Simulation summary

crystal  symmetry  system  observed  method  remark  result
HfZrN2  P3m1  -  -  AM05  -  density of states within about 0.4 eV of the Fermi level 0.318 states/eV per atom
Cu2ZnSnS4  I-4  -  -  WC  doubtful: the gap is so narrow that the bands may be crossed or inverted  calculated band gap 0.11 eV
InSe  -  free-standing 2D crystal, +2.4% uniaxial strain in its plane, at right angles to a shortest lattice vector  -  PBE  doubtful  hole mass (harmonic mean over directions) 2.970 m_e
NbVO5  Pmn21  -3% uniaxial strain along [010]  -  PBE  -  energy relative to the unstrained cell 4.091 meV/atom; uniaxial stress, positive in tension -3.275 GPa
WSSe  R3m  -  WSSe (alloy, P63/mmc): optical gap = 1.77 eV (1 layer, micro-photoluminescence peak)  LDA  -  calculated smallest direct gap 1.701 eV
Ba2LaTaO6  R-3  +3% biaxial strain in the (0001) plane  -  PW91  -  mean electron effective mass 0.76 m_e
SiO2  P6_322, #182  +1.2% biaxial strain in the (0001) plane  unstrained SiO2 (P3221): volume = 12.55 Å³/atom (diffraction)  non-SCC DFTB (tight binding)  -  volume 15.0 Å³/atom
KNaMn4O8  Pmmn, #59  -  -  r²SCAN  -  largest spin moment on one atom 3.750 μB
CoPd3Cu2Sn6  P-3m1, #164  -  -  MACE-MPA-0 (machine-learned potential)  -  formation energy -0.27 eV/atom
KLiTa2O6  R3, #146  -  -  PBE  -  hole mass (harmonic mean over directions) 1.677 m_e
NaGdS2  R-3m, #166  -  volume = 23.16 Å³/atom (293 K, diffraction)  PET-OMat-S (machine-learned potential)  -  volume 23.5 Å³/atom
CsCl-type LaHg  Pm-3m  -  -  PET-MAD-S 1.6 (machine-learned potential)  -  formation energy -0.56 eV/atom
Sc2Cd3SnO8  Cm  +1% uniaxial strain along [001]  -  PBEsol  -  mean electron effective mass 0.30 m_e
Ta2Mo3Co3  Amm2  -  -  PET-OMAD-S (machine-learned potential)  -  volume 14.0 Å³/atom
NbWS2Se2  P-6m2  at 1 GPa  -  GFN1-xTB (tight binding)  -  density of states within about 0.2 eV of the Fermi level 0.823 states/eV per atom
CSi7  I-42m, #121  -  -  PBEsol  -  volume 17.1 Å³/atom
wolframite-type ScTaO4  -  -1.5% uniaxial strain along [001]  -  r²SCAN  doubtful  mean electron effective mass 1.65 m_e
Ti2TaCo6Pt3  Pmm2, #25  -  -  AM05  -  calculated band gap 0.00 eV
TiSiC2  P-4m2, #115  -  -  r2SCAN+rVV10  -  elastic constant C13 138.3 GPa; elastic constant C33 316.3 GPa; elastic constant C44 62.80 GPa; Poisson's ratio (Hill average) 0.340; longitudinal speed of sound in a polycrystal 9.021 km/s; transverse speed of sound in a polycrystal 4.444 km/s
NaCl-type NaBr  -  -  band gap = 7.5 eV (rock-salt, approximate)  HSE06+D3(BJ)  -  calculated smallest direct gap 5.293 eV
Sc2BiAlO6  R3, #146  +4.5% shear strain between [11-20] and [0001]  -  PBE  -  calculated smallest direct gap 2.624 eV
AuBiTe4  P2/m, #10  -  -  PBE  -  density of states within about 0.2 eV of the Fermi level 0.379 states/eV per atom
HfTiO4  R-3m  at 20 GPa  -  PBE  -  mean electron effective mass 0.89 m_e
CsRbSn2Br6  P4/mmm, #123  +2% biaxial strain in the (100) plane  -  r²SCAN  -  volume 41.0 Å³/atom
MgO  Fm-3m  -0.8% biaxial strain in the (001) plane  -  r²SCAN  -  mean electron effective mass 0.35 m_e
Zr2Ni2GeSi3  Pm  -  -  SevenNet-l3i5 (machine-learned potential)  doubtful: it relaxed to a cell whose proportions differ from the given one's by over 8%  lowest optical phonon at the zone centre (negative if imaginary) 93.71 cm⁻¹
RuCoAgAl  F-43m, #216  -  -  PBE  -  volume 14.1 Å³/atom
Ag2MnGeTe4  I-42m, #121  -  -  PET-OMat-S (machine-learned potential)  not the ground state  volume 26.6 Å³/atom
ZrW3Si4  Pmm2  +0.5% uniaxial strain along [010]  -  PET-OMAD-S (machine-learned potential)  -  volume 15.5 Å³/atom
Mn4Te3Se  R-3m, #166  +0.75% uniaxial strain along [0001]  -  PBEsol  -  lattice constant a 7.874 Å; lattice constant c 9.717 Å; density 6.508 g/cm³; mean distance to the nearest neighbour 2.791 Å; shortest distance from Te to its first shell of neighbours 2.791 Å; longest distance from Te to its first shell of neighbours 2.791 Å
GeGaSbTe4  -  sheet  -  PBE+rVV10L  doubtful  electron affinity 5.04 eV
ZnSiO3  Cm, #8  +2% uniaxial strain along [001], other dimensions held  -  PBE+D3  doubtful  hole mass (harmonic mean over directions) 1.421 m_e